{"compound": "Rb5Mn6Sb4As2", "space_group": "I4/mmm", "method": "GGA-PBE", "volume per atom [Å³/atom]": 33.2}
{"compound": "K3Ta3O6(BO3)2", "space_group": "P-62m", "observed": "volume 13.02 Å³/atom (diffraction)", "method": "GGA-PBE", "volume per atom [Å³/atom]": 13.4}
{"compound": "ScVCl2F4", "space_group": "P1", "method": "r2SCAN+U", "volume per atom [Å³/atom]": 16.2}
{"compound": "RbMn4As3", "space_group": "P4/mmm", "method": "r2SCAN+rVV10", "volume per atom [Å³/atom]": 22.2}